DFT results

- BaPdBi$_2$ (#63), keeping the BaNiBi$_2$ lattice: PBEsol N(E) within ~0.2 eV of E$_F$ 0.288 states/eV per atom
- MoCuO$_4$ (#65): LDA (remark: doubtful: it includes the strain energy of another functional's geometry) E$_f$ -1.82 eV atom⁻¹; vs experimental value: MoCuO4 (P-1): formation enthalpy -225 kcal/mol (298 K)
- Sb8S9 (R-3m), -2.4% uniaxial strain along [1-100]: optPBE-vdW energy difference ΔE with respect to the unstrained lattice 3.069 meV atom⁻¹, stress along the uniaxial loading direction (positive for tension) -1.526 GPa
- Lu (P63/mmc): r2SCAN (remark: without LO-TO splitting) highest phonon wavenumber at q = 0 (without LO–TO splitting) 127 cm⁻¹
- Fe$_2$TeS$_6$ (#136), pressurized to 5 GPa: r2SCAN unit cell dimension a 5.397 Å, unit-cell parameter c 10.90 Å, density ρ 4.516 g/cm^3, mean nearest-neighbour distance 2.268 Å, shortest S–X distance (X in the first shell) 2.232 Å, maximum first-shell bond length around sulfur 2.563 Å
- CrPt3 (Pmmn): TM (remark: not the ground state) net magnetic moment μ 0.55 μB/atom; vs experimental value: CrPt3 (Pm-3m): net moment 0.63 μB/atom (from the magnetisation, on an annealed alloy)
- Y5NiTe4 (I4/m): HSE06 calculated band gap E$_g$ 0.00 eV
- C$_{18}$H$_{16}$S$_2$ (#14): rVV10 lowest q = 0 optical phonon frequency ν$_{opt}$ (minus sign if imaginary) 33.20 cm⁻¹
- Cs$_2$RuI$_6$ (#225): MS2 N(E) within ~0.2 eV of E$_F$ 0.755 states/eV per atom, degree of spin polarisation around E$_F$ -98.40 %, maximum local spin moment 1.393 Bohr magnetons
- KUF$_6$ (#148): HSE06 (remark: doubtful; without LO-TO splitting) highest phonon wavenumber at q = 0 (without LO–TO splitting) 616 cm⁻¹
- Ge$_2$Bi$_2$Te$_5$ (#1), ordered P1 structure with 44% unlike-atom pairs: LAK (remark: doubtful: it includes the strain energy of another functional's geometry) energy relative to the Cm ordering 4.198 meV atom⁻¹
- PuMn$_2$ (#194): PBEsol density ρ 13.71 g/cm^3, mean nearest-neighbour distance 2.475 Å, unit cell dimension a 5.231 Å, unit-cell parameter c 7.235 Å, mean distance between the manganese site and the 6 closest atoms 2.486 Å; vs experimental value: PuMn2 (Cu2Mg type, Fd-3m): density 11.95 g/cm³ (X-ray)
- Ba$_2$IrO$_4$ (#139), under biaxial strain of +1% in the (001) plane: LDA volume per atom 14.9 Å^3/atom
- Hg$_2$TlAlCl$_4$ (#8): r2SCAN E$_f$ -1.19 eV atom⁻¹
- titanium(II) selenide (#62), +1.6% [001] uniaxial strain: LDA N(E) within ~0.2 eV of E$_F$ 0.597 states/eV per atom
- V$_6$WFe (#38), (001) plane strained biaxially by +1%, remaining dimensions unchanged: HISS calculated band gap E$_g$ 0.00 eV
- Ba$_2$LuWO$_6$ (#123): MVS calculated band gap E$_g$ 0.00 eV
- Co4PtAl5 (P4/mmm), +1.6% biaxial strain in the (001) plane: SG4 N(E) within ~0.2 eV of E$_F$ 0.504 states/eV per atom, energy difference ΔE with respect to the unstrained lattice 5.083 meV atom⁻¹, ⟨σ$_∥$⟩ (tension positive) 3.985 GPa
- ordered Na$_2$AuI$_{2.5}$Cl$_{0.5}$ (#12): AM05 calculated minimum direct band gap 1.423 eV
- Zr$_2$PdCu (#123): LDA N(E) within ~0.2 eV of E$_F$ 1.107 states/eV per atom, average band velocity magnitude at E$_F$ 3.212 10⁵ m/s
- MgY$_2$SiSe$_6$ (#148): SevenNet-l3i5 (machine-learned potential) lowest q = 0 optical phonon frequency ν$_{opt}$ (minus sign if imaginary) 66.83 cm⁻¹
- Ru$_2$FeNiAl$_4$ (#99): HSE06 E$_f$ -0.67 eV atom⁻¹
- H$_8$NC$_3$Cl (#14), +1.2% [010] uniaxial strain: HSE06 calculated band gap E$_g$ 6.97 eV
- Co$_2$NiAl (#225), +1.6% [111] uniaxial strain: SCAN N(E) within ~0.2 eV of E$_F$ 0.362 states/eV per atom, average band velocity magnitude at E$_F$ 4.633 10⁵ m/s, degree of spin polarisation around E$_F$ 8.76 %, maximum local spin moment 1.252 Bohr magnetons, energy difference ΔE with respect to the unstrained lattice 3.192 meV atom⁻¹, stress along the uniaxial loading direction (positive for tension) 6.561 GPa